DFT results

Q: What does GFN1-xTB (tight binding) give for Ga4AlP2As3 in R3m?
A: The V/N is 23.1 Å^3/atom.

Q: What does MACE-MPA-0 (machine-learned potential) give for KSb2 in C2/m?
A: The V/N is 39.3 Å^3/atom.

Task: estimate the PBE result for Ag3In3Sn2 in Pmm2 (at 2 GPa).
Answer: V/N 23.1 Å^3/atom

Q: What does SevenNet-l3i5 (machine-learned potential) give for Cd3ZnO4 in Pmm2?
A: The V/N is 15.1 Å^3/atom.

Task: estimate the LDA result for Bi2Te2S in R3m.
Answer: V/N 29.8 Å^3/atom
When Bi2Te2S (R-3m) is measured, the volume is 32.48 Å³/atom (diffraction).

Q: What does vdW-DF-cx give for MgZn2O3 in P3m1 (+0.75% (0001) biaxial strain)?
A: The V/N is 12.2 Å^3/atom.

Task: estimate the PBEsol result for EuPdCdZn in F-43m.
Answer: V/N 19.9 Å^3/atom

Task: estimate the Vashishta (force field) result for SiO2 in P6222 (-2% (11-20) biaxial strain).
Answer: V/N 13.0 Å^3/atom
When unstrained SiO2 (P6222) is measured, the volume is 13.23 Å³/atom (diffraction).